r²SCAN+rVV10+SOC run on Au2IrCd3 (space group P4/mmm, no. 123), cell parameters taken from Mg3IrAu2 finished: density of states within about 0.2 eV of the Fermi energy = 0.263 states/eV per atom
rMS-RPBEl run on Ba2TiTaO6 (space group Fm-3m) finished: density of states within about 0.2 eV of the Fermi energy = 0.234 states/eV per atom
DFT (r2SCAN) run on Ga2InBAs4 (space group R3m, no. 160), (0001) biaxial strain, ε = -1.6% finished: density of states within about 0.2 eV of the Fermi energy = 0.029 states/eV per atom, strain energy per atom = 5.611 meV atom⁻¹, average in-plane normal stress (+ tensile, − compressive) = -2.637 GPa
DFT (r2SCAN) run on cubic ReO3 (space group Pm-3m, no. 221), under uniaxial strain of +1% in the [111] direction finished: density of states within about 0.2 eV of the Fermi energy = 0.216 states/eV per atom, mean magnitude of the group velocity on the Fermi surface = 8.840 10⁵ m/s, polarization-averaged intraband plasma energy = 5.843 eV, in-plane Drude plasma frequency = 5.816 eV, intraband plasma energy for polarisation parallel to the c axis = 5.897 eV, directionally averaged resistivity–mean free path product = 13.03 10⁻¹⁶ Ω m² [experiment: ReO3 (Pm-3m): plasma energy 5.5 eV (by Drude analysis of optical data, on a bulk sample); unstrained ReO3 (Pm-3m): plasma energy 5.5 eV]
DFT-PBEsol run on Cd3STe2 (space group C2, no. 5) (remark: doubtful: it relaxed to a cell whose proportions differ from the given one's by over 8%) finished: density of states within about 0.2 eV of the Fermi energy = 0.020 states/eV per atom
AM05 run on BiInCu (space group P63mc, no. 186), cell parameters taken from AuInBi finished: density of states within about 0.2 eV of the Fermi energy = 0.512 states/eV per atom
vdW-DF-cx run on La2Pd2SnAs (space group P-6m2), on the lattice of La2Pd2GeAs finished: density of states within about 0.2 eV of the Fermi energy = 0.479 states/eV per atom
r²SCAN-L run on BaSrF2 (space group R-3m), +3% biaxial strain in the (0001) plane finished: density of states within about 0.2 eV of the Fermi energy = 0.247 states/eV per atom, mean magnitude of the group velocity on the Fermi surface = 2.664 10⁵ m/s, strain energy per atom = 9.094 meV atom⁻¹, average in-plane normal stress (+ tensile, − compressive) = 1.943 GPa